{"formula": "cubic LuH₂", "case": "+2.25% biaxial (001) strain at constant perpendicular cell length", "xc": "LDA (VWN)+SOC", "mean density of states in a window of roughly ±0.2 eV centred on EF [states/eV per atom]": 0.205, "average Fermi velocity [10⁵ m/s]": 6.871}
{"formula": "TiAl", "sg": "P2/m, no. 10", "xc": "r2SCAN", "mean density of states in a window of roughly ±0.2 eV centred on EF [states/eV per atom]": 0.646}
{"formula": "alpha-MoB₂", "xc": "r2SCAN", "single-crystal elastic constant C13 [GPa]": 227.8, "single-crystal elastic constant C33 [GPa]": 408.0, "single-crystal elastic constant C44 [GPa]": 157.0, "Drude ħω_p (rms average over x, y and z) [eV]": 8.435, "in-plane Drude plasma frequency [eV]": 8.085, "ħω_p,c [eV]": 9.095}
{"formula": "InAl₂PAs₂", "sg": "I4̄m2, no. 119", "case": "under biaxial strain of -0.75% in the (001) plane", "xc": "PET-OMat-S (machine-learned potential)", "V/N [A^3/atom]": 24.2}
{"formula": "antifluorite Li2Te", "sg": "Fm-3m", "xc": "PBEsol", "mh* (harmonic average over directions) [m_e]": 0.448, "Voigt–Reuss–Hill shear modulus [GPa]": 18.81, "E_VRH [GPa]": 45.87, "single-crystal elastic constant C11 [GPa]": 48.13, "single-crystal elastic constant C12 [GPa]": 16.77}
{"formula": "GaBNP", "sg": "P3m1, no. 156", "case": "under biaxial strain of +1.2% in the (0001) plane", "xc": "PBEsol", "longitudinal sound speed in the polycrystalline material [km s⁻¹]": 8.406, "transverse wave speed cT in a polycrystalline solid [km s⁻¹]": 5.155, "θD^el [K]": 740.7}
{"formula": "3C-SiC", "sg": "F4̄3m, no. 216", "case": "uniaxial strain ∥ [110]: +1.2%", "xc": "PBE", "remark": "doubtful: the result may have an error that comes from the set-up or the analysis", "CBM effective mass [m_e]": 0.30, "experimental value": "unstrained SiC (zincblende, F-43m): electron mass = 0.31 m_e"}
{"formula": "NbWCN", "sg": "P3m1, no. 156", "xc": "PBEsol", "density [g/cm^3]": 11.92, "average distance from each atom to its closest neighbor [angstrom]": 2.194, "a [angstrom]": 2.901, "c [angstrom]": 5.786, "⟨dNN⟩ (W site, 6-fold coordination) [angstrom]": 2.184}
{"formula": "rock-salt MgSe", "case": "uniaxial strain ∥ [110]: +1.5%", "xc": "RPBE+D3+SOC", "V/N [A^3/atom]": 20.7}
{"formula": "In₂GaPAs₂", "sg": "I4̄m2, no. 119", "xc": "PBEsol", "compression modulus [GPa]": 63}
{"formula": "alpha-Al", "case": "at 12 GPa", "xc": "r2SCAN", "dimensionless electron–phonon coupling λel-ph": 0.259, "electronic mean free path at T = 300 K [nm]": 44.32, "experimental value": "Al (Fm-3m) at ambient pressure: electron–phonon coupling constant = 0.38 (by McMillan's formula, inverted McMillan formula from Tc and the Debye temperature)"}
{"formula": "wurtzite CdSe", "case": "under biaxial strain of -3% in the (0001) plane", "xc": "PBEsol", "mh* (harmonic average over directions) [m_e]": 0.138, "E_strained − E_unstrained [meV per atom]": 13.79, "mean in-plane stress (negative in compression) [GPa]": -2.593, "experimental value": "unstrained CdSe (P63mc): hole mass = 0.6 m_e"}
{"formula": "PtCuAl₂", "sg": "P4/mmm, no. 123", "xc": "PET-OMat-S (machine-learned potential)", "formation enthalpy [eV/atom]": -0.60}
{"formula": "Ca3NSb", "sg": "Pm-3m", "case": "+1.6% uniaxial strain along [001], other dimensions held", "xc": "RPBE", "calculated minimum direct band gap [eV]": 0.488}
{"formula": "LiAl", "sg": "Fd3̄m, no. 227", "case": "in the unit cell of LiZn", "xc": "PBEsol", "single-crystal elastic constant C44 [GPa]": 77.80, "Drude ħω_p (rms average over x, y and z) [eV]": 2.922, "direction-averaged ρλ [10⁻¹⁶ Ω m²]": 31.80, "VRH Poisson's ratio": 0.251, "longitudinal sound speed in the polycrystalline material [km s⁻¹]": 8.398, "transverse wave speed cT in a polycrystalline solid [km s⁻¹]": 4.840}
{"formula": "GaAl₂SbAs₂", "sg": "I4̄m2, no. 119", "xc": "PBEsol", "min. optical phonon freq. at Γ (imag. as negative) [cm⁻¹]": 63.78}